Simulation summary

cinnabar-type HgSe by MACE-MPA-0 (machine-learned potential) => average volume per atom 29.2 Å³/atom; vs experiment: HgSe (F-43m): volume 27.98 Å³/atom (diffraction)
crednerite (CuMnO2), -1.5% [010] uniaxial strain by SevenNet-l3i5 (machine-learned potential) => average volume per atom 12.1 Å³/atom; vs experiment: unstrained CuMnO2 (C2/m): volume 11.38 Å³/atom (diffraction)
Fe2CoNi2 (I4mm, no. 107) by DFT (PBEsol) => average volume per atom 10.7 Å³/atom
SrGaAl2As (P3m1, no. 156) by BLYP => average volume per atom 25.6 Å³/atom
Y3CCl5 (P-62m, no. 189) by AM05 => average volume per atom 22.7 Å³/atom
GeSi5 (I-4m2, no. 119), pressurized to 1 GPa by DFT-LDA => average volume per atom 19.7 Å³/atom
CrTe (Fm-3m, no. 225) by PET-OMat-S (machine-learned potential) => average volume per atom 23.5 Å³/atom; vs experiment: CrTe (P63/mmc): volume 21.31 Å³/atom (diffraction)
Na2Mn2AsSb (P4mm, no. 99), +1.2% [110] uniaxial strain by DFT (PBEsol) => average volume per atom 21.1 Å³/atom
Nb3Ga2 (P4/mbm, no. 127) by DFT (PBE) => average volume per atom 16.9 Å³/atom; vs experiment: volume 16.77 Å³/atom (diffraction)
TiPt2CoSi4 (Pm, no. 6), +1.5% [010] uniaxial strain by MACE-MPA-0 (machine-learned potential) => average volume per atom 14.5 Å³/atom
MoAg (P4/mmm, no. 123), biaxial ε_∥ = -1.2%, (001) plane by AM05 => average volume per atom 15.6 Å³/atom
ZrSiO4 (Cmmm) by r2SCAN meta-GGA => average volume per atom 10.3 Å³/atom; vs experiment: ZrSiO4 (I41/amd): volume 10.90 Å³/atom (diffraction)